{"compound": "rhombohedral ordered ZnSn0.5Ge0.5O3", "space_group": "R3, no. 146", "method": "rigid-ion Morse (force field)", "C44 [GPa]": 47.27, "Poisson's ratio (Voigt–Reuss–Hill average)": 0.310, "longitudinal sound velocity vl (polycrystalline) [km/s]": 6.266, "aggregate shear-wave velocity VS [km/s]": 3.289, "θD from the mean sound velocity [K]": 500.9}
{"compound": "rhombohedral Li4AgBr5", "space_group": "R-3m, no. 166", "method": "DFT-PBE", "ΔHf [eV atom⁻¹]": -1.36}
{"compound": "tetragonal H4ScNF4", "space_group": "I4/mcm, no. 140", "system": "at 2 GPa", "method": "r2SCAN+D3(BJ)", "volume [Å³ per atom]": 9.5, "measured": "H4ScNF4 (Pnma) at ambient pressure: volume = 10.73 Å³/atom (93 K, diffraction)"}
{"compound": "orthorhombic W2Ta3", "space_group": "Fmmm, no. 69", "method": "DFT-PBEsol", "volume [Å³ per atom]": 16.8}
{"compound": "TaWMo2C4", "space_group": "P-6m2", "system": "+1.5% uniaxial strain along [1-100]", "method": "DFT-PBEsol", "unit-cell edge length a [Å]": 3.632, "lattice constant c [Å]": 8.581, "calculated density [g/cm³]": 10.39, "mean nearest-neighbour (NN) spacing [Å]": 2.080, "shortest Mo–neighbor distance in the first coordination shell [Å]": 2.079, "largest Mo–ligand distance in the first coordination shell [Å]": 2.165}
{"compound": "monoclinic FeCo2NiB4", "space_group": "Pm, no. 6", "system": "at 16 GPa", "method": "DFT (LDA)", "remark": "doubtful", "average DOS within approximately ±0.2 eV of the Fermi level [states/eV per atom]": 0.249}
{"compound": "monoclinic ordered Zr0.25Ti0.75O2", "space_group": "Pm, no. 6", "system": "uniaxial ε_[100] = +2%, ε⊥ = 0", "method": "PET-OMat-S (machine-learned potential)", "strain energy [meV per atom]": 2.648, "uniaxial stress σ (positive in tension) [GPa]": 2.575}
{"compound": "orthorhombic Rb2AgSb", "space_group": "Cmcm, no. 63", "method": "DFT-PBEsol", "largest Ag–ligand distance in the first coordination shell [Å]": 2.674}
{"compound": "trigonal Bi5GaSe4Te5", "space_group": "P3m1, no. 156", "method": "SevenNet-0+D3(BJ) (machine-learned potential)", "ΔHf [eV atom⁻¹]": -0.31}
{"compound": "rhombohedral ordered In0.2Al0.8Sb", "space_group": "R3m, no. 160", "method": "vdW-DF2", "electron effective mass m* [m₀]": 0.06}
{"compound": "Sc2Ti2Se7", "space_group": "C2/m", "method": "MACE-MPA-0 (machine-learned potential)", "K0 [GPa]": 31}
{"compound": "cubic Co3Pt", "space_group": "Pm-3m, no. 221", "method": "DFT-r2SCAN", "lowest ω_opt(Γ) (< 0 if imaginary) [cm^-1]": 116.7}
{"compound": "HfZr3O8", "space_group": "I-42m", "system": "+0.8% biaxial strain in the (110) plane", "method": "DFT-PBE", "volume [Å³ per atom]": 11.6}
{"compound": "B4 magnesium sulphide", "method": "DFT-PBE", "remark": "without LO-TO splitting", "maximum zone-center phonon frequency (no LO-TO splitting) [cm^-1]": 327, "measured": "MgS (Fm-3m): highest zone-centre phonon = 240 cm⁻¹ (infrared spectroscopy)"}
{"compound": "orthorhombic Ag5CuSn2", "space_group": "Immm, no. 71", "method": "DFT-PBE", "largest Sn–ligand distance in the first coordination shell [Å]": 3.613}
{"compound": "PdAu", "space_group": "R-3m", "system": "+1.2% biaxial strain in the (10-10) plane", "method": "PET-MAD-S 1.6 (machine-learned potential)", "strain energy [meV per atom]": 1.924, "avg. in-plane stress (+ = tension) [GPa]": 1.609}
{"compound": "tetragonal CdSnS2", "space_group": "P4mm, no. 99", "method": "DFT-PBEsol", "remark": "doubtful: it includes the strain energy of another functional's geometry", "ΔHf [eV atom⁻¹]": -0.30}
{"compound": "alpha-quartz SiO2", "space_group": "P3121", "system": "+2% biaxial strain in the (0001) plane", "method": "PBE+D3(BJ)", "strain energy [meV per atom]": 2.481, "avg. in-plane stress (+ = tension) [GPa]": 1.657}
{"compound": "cinnabar-type CdTe", "space_group": "P3121", "method": "DFT-PBE", "volume [Å³ per atom]": 31.9, "measured": "CdTe (F-43m): volume = 34.01 Å³/atom (diffraction)"}
{"compound": "InS (indium monosulfide)", "system": "sheet, cell parameters taken from InSe", "method": "DFT (LDA)", "electron affinity χ [eV]": 4.09}
{"compound": "Al4Sb3P", "space_group": "P-43m", "method": "DFT-PBEsol", "unit-cell edge length a [Å]": 5.989, "calculated density [g/cm³]": 3.898, "mean nearest-neighbour (NN) spacing [Å]": 2.518, "shortest Al–neighbor distance in the first coordination shell [Å]": 2.439, "largest Al–ligand distance in the first coordination shell [Å]": 2.649}
{"compound": "Ga2TeSe", "space_group": "R3m", "system": "-2.4% biaxial strain in the (0001) plane", "method": "DFT (LDA)", "lowest ω_opt(Γ) (< 0 if imaginary) [cm^-1]": 52.03}
{"compound": "rhombohedral ordered In0.5Ga0.5AlO3", "space_group": "R3, no. 146", "system": "uniaxially strained by -3% along [11-20]", "method": "HSE06@PBE", "calculated lowest direct band-gap energy E_dir [eV]": 4.538}
{"compound": "CoNiGe2", "space_group": "P21", "method": "revPBE", "average DOS within approximately ±0.2 eV of the Fermi level [states/eV per atom]": 0.503}